Computed values

Calculations on RhTi (space group Cmmm, orthorhombic) with r2SCAN yield an atomic volume of 14.7 A^3/atom. In the lab, RhTi (P4/mmm) shows a volume of 14.60 Å³/atom (diffraction).
Calculations on MgOF (space group C2/m, monoclinic) with SevenNet-0 (machine-learned potential) yield an atomic volume of 10.1 A^3/atom.
Calculations on ZnCu$_{3}$Ag$_{2}$ (space group P4/mmm, tetragonal) with LDA yield an atomic volume of 13.0 A^3/atom.
With MACE-MPA-0 (machine-learned potential), we obtain for RbBa2SbO (space group P4/mmm) an atomic volume of 32.4 A^3/atom.
With HSE06, we obtain for TiZrHfBa$_{3}$O$_{9}$ (space group P3m1, trigonal) (-1% isotropic strain within the (0001) plane) an atomic volume of 13.7 A^3/atom.
With SOGGA, we obtain for Y2NiZn (space group Fm-3m) an atomic volume of 20.0 A^3/atom.
With HSE06, we obtain for Mo$_{5}$Al (space group Cmmm, orthorhombic) an atomic volume of 15.3 A^3/atom.
Calculations on Zn$_{4}$N (space group Pm$\bar{3}$m, cubic) with r2SCAN yield an atomic volume of 13.9 A^3/atom.
Calculations on CuRuMo$_{2}$ (space group Cmmm, orthorhombic) with r2SCAN yield an atomic volume of 14.1 A^3/atom.
Calculations on HfCaNa$_{2}$Te$_{4}$ (space group P2/m, monoclinic) (-1.6% isotropic strain within the (001) plane) with rev-vdW-DF2 yield an atomic volume of 29.5 A^3/atom.
With optB88-vdW, we obtain for AlBN$_{2}$ (space group Cm, monoclinic) an atomic volume of 9.1 A^3/atom.
With HSE06, we obtain for ZrTiNbPd (space group Cmm2) an atomic volume of 17.8 A^3/atom.
With PBEsol, we obtain for Zr$_{4}$GeSi (space group I422, tetragonal) an atomic volume of 19.1 A^3/atom.
Calculations on Mg4STe3 (space group Pmn21) with TPSSh yield an atomic volume of 30.8 A^3/atom.
Calculations on Ta3CN2 (space group Amm2) with HSE06 yield an atomic volume of 11.5 A^3/atom.
With LDA, we obtain for KTlS (space group P3m1) an atomic volume of 28.8 A^3/atom.